Task: estimate the PET-MAD-S 1.6+D3(BJ) (machine-learned potential) result for a (1 0 0)-oriented MgHg₂STe₂ surface in #44 (4.5-Å-thick slab).
Answer: E_surf 0.4 J/m^2

Q: What does r2SCAN+SOC give for germanium replacing aluminum (GeAl) in AlNbHfC in #164 (1 out of 8)?
A: The near-Fermi-level density of states (DOS, window half-width ≈ 0.4 eV) is 0.322 states/eV per atom.

Task: estimate the PBEsol result for V₂CN in #123.
Answer: near-Fermi-level density of states (DOS, window half-width ≈ 0.4 eV) 0.666 states/eV per atom

Task: estimate the PBEsol result for a (1 0 0)-oriented Sn₅Li₂ surface in #127 (15.3-Å-thick slab).
Answer: E_surf 0.6 J/m^2

Q: What does GLLB-SC give for ordered BeTe₀.₅Se₀.₅ in #115?
A: The hole conductivity effective mass (directional harmonic mean) is 0.328 mₑ.

Task: estimate the rev-vdW-DF2 result for a two-dimensional structure of ordered Hf₀.₅Zr₀.₅SeTe in #10 (2 monolayers).
Answer: E_vac − E_F 5.1 eV

Q: What does PBEsol give for the (001) surface of TiGe2O6 in C2 (5.8 Å film)?
A: The E_surf is 1.5 J/m^2.

Q: What does LDA give for a neutral selenium vacancy (VSe) (site 1 of 4) in W₃NbS₄Se₄ in #6 (24 atoms/cell) (remark: doubtful)?
A: The near-Fermi-level density of states (DOS, window half-width ≈ 0.4 eV) is 0.285 states/eV per atom.

Q: What does PBE+D3(BJ) give for Hf₃S₄Se₂ in #164?
A: The lattice parameter along the a axis is 3.645 Å and the cell length c is 17.61 Å.

Task: estimate the LDA result for the (11-20) surface of GaAlAsSb in P3m1 (8.3 Å film).
Answer: avg. NN distance r_NN 2.461 Å, extent of the slab's atomic coordinates along the surface normal 7.027 Å and minimum distance between any two atoms 2.397 Å

Q: What does WC give for silicon replacing gallium (SiGa) in GaAs (1 out of 16) (remark: doubtful)?
A: The substitutional energy is 1.3 eV.

Task: estimate the r2SCAN result for a (112̄0)-oriented wurtzite ZnSe surface in #186 (4.0-Å-thick slab).
Answer: electron affinity (EA) 3.0 eV
As measured, ZnSe (F-43m) has an electron affinity of 4.06 eV.

Task: estimate the PBE result for a (1 0 0)-oriented CuYAs₂ surface in #129 (3.9-Å-thick slab).
Answer: E_vac − E_F 4.2 eV

Q: What does r2SCAN give for a (0 1 0)-oriented NiIrGeSi surface in #26 (5.9-Å-thick slab) (remark: doubtful)?
A: The E_vac − E_F is 4.9 eV.

Q: What does PBEsol give for a (1 0 0)-oriented ordered Ba₀.₈Sr₀.₂ surface in #87 (16.2-Å-thick slab)?
A: The near-Fermi-level density of states (DOS, window half-width ≈ 0.2 eV) is 1.288 states/eV per atom.

Task: estimate the PBEsol result for selenium replacing arsenic (SeAs) (site 2 of 2) in Ga₃NAs₂ in #156 (1 out of 8).
Answer: near-Fermi-level density of states (DOS, window half-width ≈ 0.4 eV) 0.102 states/eV per atom

Task: estimate the revPBE result for a (112̄0)-oriented 3R-InCuO₂ surface (6.6-Å-thick slab).
Answer: electron affinity (EA) 4.0 eV

Q: What does PBEsol give for Sn₂Pb₃Se₅ in #12?
A: The formation energy from the elements is -0.5 eV/atom.

Q: What does PET-MAD-S 1.6 (machine-learned potential) give for a sheet of ZrTiSe3Te in Pm (1 layer) (remark: doubtful: it includes the strain energy of another functional's geometry)?
A: The formation energy from the elements is -1.3 eV/atom.

Q: What does MACE-MPA-0 (machine-learned potential) give for NbSrO₃ in #166?
A: The mean atomic volume is 14 Å3/atom.
In the lab, NbSrO3 (Pnma) shows a volume of 13.07 Å³/atom (diffraction).

Q: What does PBE give for arsenic replacing oxygen (AsO) (site 3 of 6) in ordered Ta₁.₅Nb₀.₅O₅ in #38 (1 out of 20) (remark: doubtful: it includes the strain energy of another functional's geometry)?
A: The substitutional energy is 5.8 eV.

Task: estimate the r2SCAN result for ordered In₀.₅Ga₀.₅Sb in #8.
Answer: near-Fermi-level density of states (DOS, window half-width ≈ 0.4 eV) 0.382 states/eV per atom

Task: estimate the r2SCAN+D3(BJ) result for cadmium replacing antimony (CdSb) in BiSbSTe₂ in #160 (1 out of 7).
Answer: lattice parameter along the a axis 4.188 Å, cell length c 30.05 Å, ⟨d_NN⟩ (dopant site, 6-fold coordination) 2.908 Å and relative change in mean atomic volume -1.057 %

Q: What does PBE+D3(BJ) give for HfSSe in C2/m?
A: The mean atomic volume is 23 Å3/atom.